{"compound": "CaGaSn", "space_group": "P6₃/mmc, #194", "system": "at 2 GPa", "method": "r2SCAN", "volume [Å³ per atom]": 24.6}
{"compound": "Ge₂HfTaV₂", "space_group": "P4mm, #99", "method": "PET-OMAD-S (machine-learned potential)", "volume [Å³ per atom]": 15.5}
{"compound": "Fe₃GaSn₂", "space_group": "P6/mmm, #191", "method": "PBEsol", "remark": "not the ground state", "volume [Å³ per atom]": 16.3}
{"compound": "BiF₃", "space_group": "P6₃/mmc, #194", "measured": "BiF3 (Fm-3m): volume = 12.10 Å³/atom (295 K, diffraction)", "method": "HSE06", "volume [Å³ per atom]": 13.0}
{"compound": "Hf₂OsP₂Pd", "space_group": "P-4m2, #115", "method": "PET-OMat-S (machine-learned potential)", "volume [Å³ per atom]": 18.2}
{"compound": "BGaZr₂", "space_group": "R-3m, #166", "method": "PBEsol", "volume [Å³ per atom]": 17.1}
{"compound": "ordered SrZr₀.₅Ti₀.₅N₂", "space_group": "P4mm, #99", "method": "r2SCAN", "volume [Å³ per atom]": 15.8}
{"compound": "Lu3GaO", "space_group": "Pm-3m", "method": "PBEsol", "volume [Å³ per atom]": 18.5}